When tetragonal Ti3P (I-4, tetragonal) is calculated with PBEsol, the atomic volume is 14.9 A^3/atom. In experiments on AgInS2 (R-3m), the volume is 19.76 Å³/atom (diffraction). We ran PET-OMAD-S (machine-learned potential) on CuAu-ordered silver indium disulfide and found that its atomic volume is 23.9 A^3/atom.